Simulation summary

We ran PBE on Zn3(SO4)S2 (space group P21) and found that its theoretical band gap is 2.66 eV.

When ordered Cs₁.₅K₀.₅O (space group R3̄m, rhombohedral) is calculated with HSE06, the theoretical band gap is 1.61 eV.

We ran r2SCAN on Pm₄Bi₂O₉ (space group Cm, monoclinic) (remark: 4f levels left out) and found that its theoretical band gap is 2.70 eV.

When Tl₂HfBr₆ (space group P2₁/c, monoclinic) is calculated with HSE06, the theoretical band gap is 3.79 eV.

When B-Ta₂O₅ (space group C2/c, monoclinic) (no spin) is calculated with r2SCAN+U, the theoretical band gap is 3.67 eV. When Ta2O5 (Amm2) is measured, the band gap is 4.0 eV (powder, diffuse reflectance).

When K₃Bi₂Br₉ (space group P1, triclinic) is calculated with HSE06, the theoretical band gap is 4.01 eV.

When Ti3Al (space group P63/mmc) is calculated with PBE, the theoretical band gap is 0.00 eV. When Ti3Al (P63/mmc) is measured, the band gap is 0 eV (metallic, no gap).

We ran r2SCAN on PmPaO₄ (space group I4₁/amd, tetragonal) (remark: 4f levels left out) and found that its theoretical band gap is 3.19 eV.

We ran HSE06 on LiAsF₄ (space group C2, monoclinic) and found that its theoretical band gap is 6.60 eV.

We ran PBE on Ti₅B₆H₆ (space group P6̄m2, hexagonal) and found that its theoretical band gap is 0.00 eV.

When MgBeTe₂ (space group I4̄2d, tetragonal) is calculated with an optimally tuned hybrid with spin-orbit coupling, the theoretical band gap is 3.17 eV.

We ran r2SCAN+rVV10 on ordered BSe₀.₅S₀.₅ (space group P3m1, trigonal) and found that its theoretical band gap is 2.21 eV.